tetragonal ordered Hf0.25Zr0.75O2 (#121), (110) biaxial strain, ε∥ = +1.5%, ε⊥ = 0; PBEsol; elastic strain energy 5.968 meV atom⁻¹; average in-plane stress (tensile positive) 5.489 GPa
KNaH2S2 (Pm); PBEsol; calculated Eg^dir 2.756 eV
tetragonal Ti1 W2 (#139); PBE; K0 213 GPa
Li4MnCo3O8 (R-3m), -1% biaxial strain in the (0001) plane; PBEsol; net magnetization 0.13 μB/atom
monoclinic Ge5 Si7 (#8), +0.5% (001) biaxial strain; MACE-MPA-0 (machine-learned potential); elastic strain energy 0.434 meV atom⁻¹; average in-plane stress (tensile positive) 0.643 GPa
tetragonal Al8 Mn4 Sc1 (#139), uniaxially strained by +1.5% along [100], zero transverse strain; PBE; electronic density of states near the Fermi level (within about 0.4 eV) 0.679 states/eV per atom
tetragonal As2 Ni2 Sr1 (#139), +3% (001) biaxial strain; RPBE; V/N 19.6 A^3/atom
trigonal Cu1 In1 Sn1 (#156), in the AgInSn lattice; PBE; average nearest-neighbour interatomic distance 2.835 Å; Cu-site bond length averaged over the 12 nearest neighbours 3.113 Å
MgCd3O4 (Pm); PBE; calculated Eg^dir 0.343 eV
tetragonal Al2 Co1 Cu1 (#123); PBE; bare c-axis plasma frequency ωp,c 5.779 eV; orientation-averaged ρλ product 11.07 10⁻¹⁶ Ω m²; basal-plane ρλ 11.09 10⁻¹⁶ Ω m²; (ρλ)_c 11.05 10⁻¹⁶ Ω m²; ν_VRH 0.290; longitudinal sound speed in the polycrystalline material 6.315 km s⁻¹
T′-phase Pr2CuO4, +1% (001) biaxial strain; MACE-MPA-0 (machine-learned potential); V/N 14.4 A^3/atom; vs experiment: unstrained Pr2CuO4 (I4/mmm): volume = 13.69 Å³/atom (diffraction)
WMoN2 (P63/mmc); LDA; lattice parameter along the a axis 2.820 Å; length of lattice vector c 11.37 Å; ρ_calc 13.06 g cm⁻³; average nearest-neighbour interatomic distance 2.149 Å